compound & symmetry & system & method & result & measured \\
\hline
4H-Ag & No. 194 & - & GFN1-xTB (tight binding) & atomic volume 18.9 Å^3/atom & volume = 18.04 Å³/atom (diffraction) \\
HfZrSi₂O₈ & No. 119 & -3% biaxial strain parallel to (110) & GGA-PBE & effective mass of electrons 1.61 m_0 & - \\
barium zirconium titanium oxide (Ba₃ZrTi₂O₉) & No. 99 & [001] axis strained uniaxially by +1% & PBE0 & calculated energy band gap 4.00 eV & - \\
tantalum oxide (TaO₂) & No. 141 & - & r²SCAN & atomic volume 11.8 Å^3/atom & TaO2 (I41/a): volume = 11.31 Å³/atom (diffraction) \\
rocksalt TiN & - & +1.5% biaxial strain parallel to (110) & MEAM (force field) & lowest optical phonon frequency at Γ (imaginary shown as negative) 499.3 cm⁻¹ & - \\
ordered Sc₀.₅Al₀.₅N & No. 123 & - & DFT-LDA & atomic volume 9.7 Å^3/atom & - \\
W2Ru3 & Fmmm & on the lattice of W2Mo3 & r²SCAN & D(E) averaged from about 0.2 eV below to about 0.2 eV above E_F 1.433 states/eV per atom & - \\
yttrium scandium gallium nitride (YScGa₆N₈) & No. 12 & - & r²SCAN & calculated E_g (direct) 0.356 eV & - \\